{"formula": "FeCrScSi₂", "sg": "I-4m2", "xc": "DFT-r2SCAN", "average volume per atom [Å³/atom]": 14.7}
{"formula": "Pd₄NaP₂", "sg": "P4/nmm", "xc": "r2SCAN+rVV10", "average volume per atom [Å³/atom]": 15.5}
{"formula": "CaHfMoO6", "sg": "P21212", "xc": "DFT-HSE06", "calculated energy band gap [eV]": 4.50}
{"formula": "K₄H₇B", "sg": "R3m", "xc": "r2SCAN+rVV10", "calculated min. direct gap [eV]": 4.02}
{"formula": "NiZnF₄", "sg": "P2₁/c", "xc": "DFT-r2SCAN", "calculated energy band gap [eV]": 3.34}
{"formula": "NiMnP", "sg": "P-62m", "xc": "r2SCAN+rVV10", "density [g/cm³]": 6.87, "energy above the convex hull of competing phases [meV per atom]": -63, "E_coh [eV per atom]": 4.63, "N(E_F) [per eV per atom]": 0.25}
{"formula": "yttrium indium oxide", "sg": "P6₃/mmc", "xc": "DFT-PBE", "magnetic moment per atom [Bohr magnetons per atom]": 0.00}
{"formula": "ThRbCsBr₆", "sg": "I-4", "xc": "r2SCAN+rVV10", "formation energy from the elements [eV per atom]": -2.05}
{"formula": "Co₂NpGe₂", "sg": "I4/mmm", "xc": "DFT-r2SCAN", "density [g/cm³]": 10.22, "E_coh [eV per atom]": 4.76, "N(E_F) [per eV per atom]": 0.507}
{"formula": "CoTa₂B₂", "sg": "Immm", "xc": "DFT-PBE", "magnetic moment per atom [Bohr magnetons per atom]": 0.00}
{"formula": "CrHgF₅", "sg": "C2/c", "xc": "r2SCAN+U", "density [g/cm³]": 5.87, "energy above the convex hull of competing phases [meV per atom]": 32}
{"formula": "Sc₂MnO₄", "sg": "Fd-3m", "xc": "DFT-PBE", "site magnetic moment (max.) [μ_B]": 3.97, "saturation magnetisation μ_0M_s [T]": 0.00, "ferromagnetic stabilization energy relative to the lowest competing magnetic order [meV per magnetic atom]": -14}
{"formula": "NiK₂P₂", "sg": "Cmcm", "xc": "DFT-PBE", "density [g/cm³]": 2.63, "energy above the convex hull of competing phases [meV per atom]": -33, "E_coh [eV per atom]": 3.18}
{"formula": "SnPtBr₆", "sg": "R-3", "xc": "vdW-DF-cx", "magnetic moment per atom [Bohr magnetons per atom]": 0.00}
{"formula": "pyrochlore cadmium pyrotantalate", "xc": "DFT-HSE06", "average volume per atom [Å³/atom]": 12.8, "experiment": "volume = 12.71 Å³/atom (diffraction)"}
{"formula": "RbBBrF3", "sg": "C2/m", "xc": "DD-r2SCANH with spin-orbit coupling", "calculated energy band gap [eV]": 9.23}